Computed values

Compound, Symmetry, Theory, Remark, Result, measured
NaLiO, "P4/nmm, No. 129", vdW-DF3-opt2, -, calculated band gap Eg 3.4 eV, -
LaAgCd, "P-62m, No. 189", r²SCAN with the coupling to phonons, -, linear specific heat coefficient at the r2SCAN level 14.01 mJ/(mol K²), -
KSrP, "Pnma, No. 62", r²SCAN, -, electron Fröhlich coupling constant α 1.14; Fröhlich polaron binding energy for electrons 32.5 meV; hole Fröhlich coupling constant α 2.81; large-polaron binding energy Ep (holes) 82.4 meV; mean longitudinal optical phonon energy ħω_LO 28 meV; optical dielectric constant entering the Fröhlich polaron model 5.33, -
LiSrBi2Br, "P4/nmm, No. 129", r²SCAN+rVV10, -, "width of the energy window where the principal components of Re ε differ in sign 1.61 eV; chroma 10; CIE L* 84; CIELAB a* 0.00; b* 10; minimum principal-axis plasma energy ħω_p,min 0.40 eV", -
WOBr3, "P-1, No. 2", "r²SCAN, of the electrons alone, at long wavelengths", -, birefringence 0.623; n 2.501, -
BaNbO2N, P4mm, r²SCAN+rVV10, -, net magnetic moment μ 0.0 Bohr magnetons per atom, -
AgCuZrSe3, "Pmma, No. 51", r²SCAN, -, E_form -0.8 eV atom⁻¹, -
AgBe3AlS5, "P31m, No. 157", DD-r²SCANH with spin-orbit coupling, -, calculated band gap Eg 3.8 eV, -
Mg3GaN3, R3m, HSE06, -, calculated lowest direct bandgap 2.47 eV; density ρ 3.63 g/cc; E_hull (compound itself excluded from the hull) 50 meV per atom, -
Ag2SiP2, I-42d, a fit to the RPA's screening (on r²SCAN's bands), -, reciprocal screening length 1.32 Å⁻¹, -
ordered Fe3Ge0.5Si0.5, "P-6m2, No. 187", r²SCAN, -, atomic volume 12 A^3/atom, -
LiCu2Ge, "Fm-3m, No. 225", "r²SCAN, from the optical spectrum", -, intraband plasma energy ħω_p 7.70 eV, -
CsCl-type HfOs, -, PBEsol with the coupling to phonons, -, electronic specific heat coefficient γ 0.79 mJ/(mol K²), -
HgIBr, "I212121, No. 24", r²SCAN+rVV10, -, E_form -0.4 eV atom⁻¹, -
ZnAlSbS, R3m, r²SCAN+rVV10, -, net magnetic moment μ 0.0 Bohr magnetons per atom, -
Hg5As2I4, I-4, r²SCAN+rVV10, -, net magnetic moment μ 0.0 Bohr magnetons per atom, -
ZrAu2Cd, "Fm-3m, No. 225", r²SCAN, -, density ρ 13.03 g/cc; E_hull (compound itself excluded from the hull) -21 meV per atom; cohesion energy 3.91 eV atom⁻¹; density of states at the Fermi level 0.40 per eV per atom, -
simple cubic Bi, "Pm-3m, No. 221", r²SCAN+rVV10, -, calculated band gap Eg 0.0 eV, "Bi (phase not stated): band gap 0.8 eV (monolayer, planar honeycomb bonded to SiC(0001), topologically nontrivial gap)"
NaSnAs, P63mc, HSE06, -, calculated lowest direct bandgap 1.01 eV, "smallest direct gap 0.76 eV (powder, diffuse reflectance)"
RbYO2, "R-3m, No. 166", HSE06, -, calculated band gap Eg 5.2 eV, -
Cs2Ge2O3, "I213, No. 199", r²SCAN, -, atomic volume 23 A^3/atom, -
PdSc2RuTe2, P-4m2, r²SCAN, -, mh* along the heaviest direction 0.36 m_e; energy separation between the highest and second-highest valence bands at the VBM k-point 0.00 eV; smallest vertical gap to the next band up among states near the conduction band edge 0.21 eV; minimum splitting between the top two valence bands near the VBM 0.00 eV; average effective mass of the heavier carrier (r2SCAN) 0.61 m_e; r2SCAN contrast between electron and hole directions 4.9, -
Te2Cl, "Cmcm, No. 63", r²SCAN+D4, -, net magnetic moment μ 0.0 Bohr magnetons per atom, -
NaLiZnBr4, "Pc, No. 7", r²SCAN+rVV10, without LO-TO splitting, highest phonon wavenumber at q = 0 (without LO–TO splitting) 342 cm-1, -